r²SCAN+rVV10 run on Ti3V3Ir2 [R32] finished: formation energy per atom = -0.58 eV atom⁻¹
HSE run on Hf3Cr2In3 [Immm], opposite spins on successive (110) layers finished: average DOS within approximately ±0.4 eV of the Fermi level = 0.492 states/eV per atom, maximum site-projected spin moment = 3.507 μB
r²SCAN run on TiSiGe [P2/c], -4.5% biaxial strain in the (010) plane finished: longest Ti–X distance (X = first-shell neighbor) = 3.201 Å, strain perpendicular to the (010) plane = 1.534 %
GGA-PBEsol run on In2GaAlP4 [R3m], using the In2GaAlAs4 cell parameters finished: effective mass of electrons = 0.05 m₀
vdW-DF-cx run on BaMgAg2Al [I-4m2], +1% uniaxial strain along [110] finished: calculated bandgap energy = 0.00 eV
LDA (VWN) run on MoGa [Pm-3m] (remark: doubtful: it includes the strain energy of another functional's geometry) finished: total-energy difference E − E_I41/amd = 24.98 meV per atom
HSE06+D3 run on selenium dioxide [Pmc2_1], -2% isotropic strain within the (010) plane finished: calculated bandgap energy = 5.26 eV
HISS run on triclinic magnesium pyrovanadate, uniaxial strain ∥ [010]: +0.5% (remark: doubtful: the cell isn't fully relaxed) finished: V/N = 12.0 Å3/atom [experiment: unstrained Mg2V2O7 (P-1): volume 12.13 Å³/atom (diffraction)]
v2-sregTM run on Zr3PtS4Te4 [P2/m] finished: average DOS within approximately ±0.4 eV of the Fermi level = 0.309 states/eV per atom
r²SCAN run on MgSc3Se [Cmmm] finished: volumetric mass density = 3.174 g/cc, ⟨dNN⟩ = 2.715 Å, lattice parameter a = 7.011 Å, b lattice parameter = 14.09 Å, c = 5.045 Å, mean Se-site bond distance (CN = 6) = 2.548 Å
r²SCAN run on A15 V3Ge, uniaxial strain ∥ [110]: +1% finished: V/N = 13.3 Å3/atom [experiment: unstrained V3Ge (Pm-3n): volume 13.48 Å³/atom (diffraction)]
GGA-PBEsol run on ordered K0.5Li1.5S [R-3m] finished: formation energy per atom = -1.21 eV atom⁻¹